GaSe (F-43m, No. 216); DFT (LDA); density of states within about 0.2 eV of the Fermi energy: 0.778 states/eV per atom; average Fermi velocity: 4.045 10⁵ m/s
C2H4P4 (Cc, No. 9), at 3 GPa; r²SCAN+D3(BJ)-ATM; electron band mass: 0.55 m_e
BaCl5ILiSb (P1, No. 1); DD-r²SCANH; calculated Eg: 4.66 eV
AlMgPt2 (P4/mmm, No. 123), +1% uniaxial strain along [001]; DFT-HSE06; calculated Eg: 0.00 eV
C6H10N4O (P-1, No. 2), at 0.5 GPa; HSE06+D3; volume per atom: 9.5 Å3/atom [experiment: C6H10N4O (P-1) at ambient pressure: volume = 10.34 Å³/atom (123 K, diffraction)]
Co2GeMn (Fm-3m, No. 225), +1% biaxial strain in the (111) plane; HISS (remark: doubtful); volume per atom: 14.0 Å3/atom
alpha-O7Si2Y2 (P-1, No. 2), +1% uniaxial strain along [001]; DFT-r2SCAN; wavenumber of the lowest-lying optical phonon at the Brillouin zone centre (negative if imaginary): 53.09 cm-1; mean high-frequency relative permittivity: 3.281; long-wavelength refractive index n∞ averaged over polarisation directions: 1.811 [experiment: unstrained O7Si2Y2 (phase not stated): refractive index = 1.738 (at 589 nm, middle principal value)]
AgAlAu (Amm2, No. 38); PET-OMat-S (machine-learned potential); volume per atom: 16.8 Å3/atom